Computed values

At the rVV10 level, P₂SSe₂ (R3̄m) shows a VRH shear modulus G of 28.28 GPa, a Hill Young's modulus E_H of 69.90 GPa, a C11 of 130.5 GPa, a C12 of 25.15 GPa and a C13 of 20.40 GPa.

According to PET-OMAD-S (machine-learned potential), B1 CsI has a VRH shear modulus G of 3.77 GPa, a Hill Young's modulus E_H of 9.94 GPa, a ΔE relative to the CsCl-type structure of 1.32 meV atom⁻¹, a Hill-averaged Poisson ratio of 0.320, a polycrystalline longitudinal elastic wave velocity v_l of 1.914 km s⁻¹ and a transverse elastic wave velocity in the polycrystal of 0.985 km s⁻¹. In the lab, CsI (CsCl structure, Pm-3m) shows a transverse speed of sound of 1.267 km/s (polycrystal, derived from elastic constants and density, VRH average). In the lab, CsI (CsCl type, Pm-3m) shows a longitudinal speed of sound of 2.225 km/s (286 K, Hill average of single-crystal elastic constants, ultrasonic pulse). In the lab, CsI (Pm-3m) shows a Young's modulus of 18 GPa. In the lab, CsI (cubic, Pm-3m) shows a shear modulus of 7.1 GPa (293 K, polycrystalline average calculated from single-crystal elastic data) and a Poisson's ratio of 0.27 (293 K, polycrystalline average calculated from single-crystal elastic data).

At the PET-MAD-S 1.6 (machine-learned potential) level, Si₆C₄SnGe (Cm) shows a VRH shear modulus G of 70.81 GPa, a Hill Young's modulus E_H of 176.8 GPa, a highest Gamma-point phonon wavenumber of the calculated cell of 864.7 cm-1, a mixing enthalpy with respect to P3m1 Si₃C₂Sn and P3m1 Si₃C₂Ge of 1.168 meV atom⁻¹, a Hill-averaged Poisson ratio of 0.248 and a polycrystalline longitudinal elastic wave velocity v_l of 7.441 km s⁻¹.

At the PET-MAD-S 1.6 (machine-learned potential) level, the lithium strontium rhodium fluoride LiSrRhF₆ (P312) shows a VRH shear modulus G of 25.27 GPa, a Hill Young's modulus E_H of 66.52 GPa, a C11 of 88.36 GPa, a C12 of 42.21 GPa, a C13 of 49.73 GPa and a C33 of 82.63 GPa.

According to PET-OMAD-S (machine-learned potential), the Ba-Au-Sn compound BaAu₂Sn₂ (I4/mmm) has a VRH shear modulus G of 24.17 GPa, a Hill Young's modulus E_H of 64.31 GPa, a C11 of 91.88 GPa, a C12 of 41.22 GPa, a C13 of 52.22 GPa and a C33 of 94.26 GPa.

According to PET-OMAD-S (machine-learned potential), B₆AsN₅ (P31m) has a VRH shear modulus G of 259.1 GPa, a Hill Young's modulus E_H of 595.5 GPa, a highest Gamma-point phonon wavenumber of the calculated cell of 1033 cm-1, a mixing enthalpy with respect to P63mc BN and P63mc BAs of 416.0 meV atom⁻¹, a Hill-averaged Poisson ratio of 0.149 and an empirically predicted hardness H_V of 39.13 GPa.

According to DFT (r2SCAN), Si (Ia3̄) has a VRH shear modulus G of 77.27 GPa, a Hill Young's modulus E_H of 181.5 GPa, a C11 of 199.8 GPa, a C12 of 39.50 GPa, a C44 of 75.40 GPa and a Hill-averaged Poisson ratio of 0.174. Experiment gives Si (Fd-3m) a shear modulus of 66.5 GPa, a Young's modulus of 160 GPa (roughly) and a Poisson's ratio of 0.27 (298 K).

According to PET-OMat-S (machine-learned potential), LaPd4Zn (Cmmm) has a VRH shear modulus G of 42.48 GPa, a Hill Young's modulus E_H of 113.5 GPa, a Hill-averaged Poisson ratio of 0.336, a polycrystalline longitudinal elastic wave velocity v_l of 4.275 km s⁻¹, a transverse elastic wave velocity in the polycrystal of 2.125 km s⁻¹ and a Debye temperature Θ_D from the average sound velocity of 268.3 K.

At the PET-MAD-S 1.6 (machine-learned potential) level, the calcium hafnium phosphide CaHfP (P4/nmm) shows a VRH shear modulus G of 55.81 GPa, a Hill Young's modulus E_H of 136.2 GPa, a C11 of 148.6 GPa, a C12 of 73.81 GPa, a C13 of 38.45 GPa and a C33 of 137.2 GPa.

At the SevenNet-0 (machine-learned potential) level, the potassium sodium zirconium oxide KNaZr₂O₆ (Cm) (remark: doubtful: the cell is unstable against strain in DFT) shows a VRH shear modulus G of 28.39 GPa, a Hill Young's modulus E_H of 75.21 GPa, a Hill-averaged Poisson ratio of 0.324, a polycrystalline longitudinal elastic wave velocity v_l of 5.311 km s⁻¹, a transverse elastic wave velocity in the polycrystal of 2.707 km s⁻¹ and a Debye temperature Θ_D from the average sound velocity of 369.6 K.

At the Stillinger-Weber (force field) level, Cd₄Zn₂Se₅Te (P3m1) shows a VRH shear modulus G of 28.35 GPa, a Hill Young's modulus E_H of 72.97 GPa, a C11 of 99.66 GPa, a C12 of 40.21 GPa, a C13 of 34.05 GPa and a C33 of 97.59 GPa.

According to MACE-MPA-0 (machine-learned potential), the Mg-In-Zr-Ag compound MgInZr₈Ag₂ (I4/mmm) has a VRH shear modulus G of 32.46 GPa, a Hill Young's modulus E_H of 85.91 GPa, a C11 of 108.2 GPa, a C12 of 70.18 GPa, a C13 of 69.73 GPa and a C33 of 95.69 GPa.

At the DFT-PBEsol level, Cs2SrZn2S4 (C2/m) shows a VRH shear modulus G of 17.70 GPa, a Hill Young's modulus E_H of 43.92 GPa, a Hill-averaged Poisson ratio of 0.241, a polycrystalline longitudinal elastic wave velocity v_l of 3.520 km s⁻¹ and a transverse elastic wave velocity in the polycrystal of 2.057 km s⁻¹.

According to DFT-PBEsol, YAlO₂S (P4mm) has a VRH shear modulus G of 68.55 GPa, a Hill Young's modulus E_H of 173.9 GPa, a C11 of 247.8 GPa, a C12 of 111.0 GPa and a C13 of 65.37 GPa.

At the PET-MAD-S 1.6 (machine-learned potential) level, CsKWO2F4 (Cm) shows a VRH shear modulus G of 9.46 GPa, a Hill Young's modulus E_H of 24.10 GPa, a highest Gamma-point phonon wavenumber of the calculated cell of 887.0 cm-1, a mixing enthalpy with respect to C2/m Cs₂WO₂F₄ and C2/m K₂WO₂F₄ of 16.54 meV atom⁻¹, a Hill-averaged Poisson ratio of 0.273 and a polycrystalline longitudinal elastic wave velocity v_l of 2.516 km s⁻¹.

At the PET-OMat-S (machine-learned potential) level, Sm₂Ag₂ZnHgGa₄ (C222) shows a VRH shear modulus G of 30.13 GPa, a Hill Young's modulus E_H of 79.53 GPa, a Hill-averaged Poisson ratio of 0.320, a polycrystalline longitudinal elastic wave velocity v_l of 3.639 km s⁻¹, a transverse elastic wave velocity in the polycrystal of 1.873 km s⁻¹ and a Debye temperature Θ_D from the average sound velocity of 228.1 K.

At the PET-MAD-S 1.6 (machine-learned potential) level, B₂NP (I4̄2d) shows a VRH shear modulus G of 222.7 GPa, a Hill Young's modulus E_H of 509.2 GPa, a C11 of 497.1 GPa, a C12 of 107.2 GPa, a C13 of 118.5 GPa and a C33 of 458.6 GPa.

According to PET-OMAD-S (machine-learned potential), BeGa₂Te₃Se (P1) has a VRH shear modulus G of 25.20 GPa, a Hill Young's modulus E_H of 62.02 GPa, a highest Gamma-point phonon wavenumber of the calculated cell of 475.8 cm-1, a Hill-averaged Poisson ratio of 0.230, a polycrystalline longitudinal elastic wave velocity v_l of 3.616 km s⁻¹ and a transverse elastic wave velocity in the polycrystal of 2.140 km s⁻¹.

At the DFT-PBEsol level, Ga₂AsP (Cm) shows a VRH shear modulus G of 47.16 GPa, a Hill Young's modulus E_H of 117.4 GPa, a highest Gamma-point phonon wavenumber of the calculated cell of 350.4 cm-1, a mixing enthalpy with respect to P63mc GaAs and P63mc GaP of 8.328 meV atom⁻¹, a Hill-averaged Poisson ratio of 0.245 and an empirically predicted hardness H_V of 7.121 GPa.

At the MACE-MPA-0 (machine-learned potential) level, the Co-Al-In compound Co₅Al₂In (I4/mmm) shows a VRH shear modulus G of 82.65 GPa, a Hill Young's modulus E_H of 213.1 GPa, a highest Gamma-point phonon wavenumber of the calculated cell of 338.1 cm-1, a Hill-averaged Poisson ratio of 0.289, a polycrystalline longitudinal elastic wave velocity v_l of 6.007 km s⁻¹ and a transverse elastic wave velocity in the polycrystal of 3.271 km s⁻¹.

According to DFT (r2SCAN), zincblende GeC (F4̄3m) has a VRH shear modulus G of 161.5 GPa, a Hill Young's modulus E_H of 377.4 GPa, a C11 of 343.5 GPa, a C12 of 112.7 GPa, a C44 of 202.4 GPa and a highest Gamma-point phonon wavenumber of the calculated cell of 760.8 cm-1.

According to PET-OMat-S (machine-learned potential), the titanium vanadium molybdenum oxide TiV₂MoO₆ (R3) has a VRH shear modulus G of 68.23 GPa, a Hill Young's modulus E_H of 181.1 GPa, a C11 of 271.4 GPa, a C12 of 131.0 GPa, a C13 of 130.8 GPa and a C33 of 245.7 GPa.

According to SevenNet-l3i5 (machine-learned potential), SnZnSeTe (Pm) has a VRH shear modulus G of 7.10 GPa, a Hill Young's modulus E_H of 17.63 GPa, a Hill-averaged Poisson ratio of 0.242, a polycrystalline longitudinal elastic wave velocity v_l of 1.977 km s⁻¹, a transverse elastic wave velocity in the polycrystal of 1.153 km s⁻¹ and a Debye temperature Θ_D from the average sound velocity of 122.0 K.

At the SevenNet-l3i5 (machine-learned potential) level, La₂Rh₄NiPtB₂ (I4/mmm) shows a VRH shear modulus G of 34.06 GPa, a Hill Young's modulus E_H of 95.47 GPa, a C11 of 207.0 GPa, a C12 of 152.1 GPa, a C13 of 122.2 GPa and a C33 of 248.3 GPa.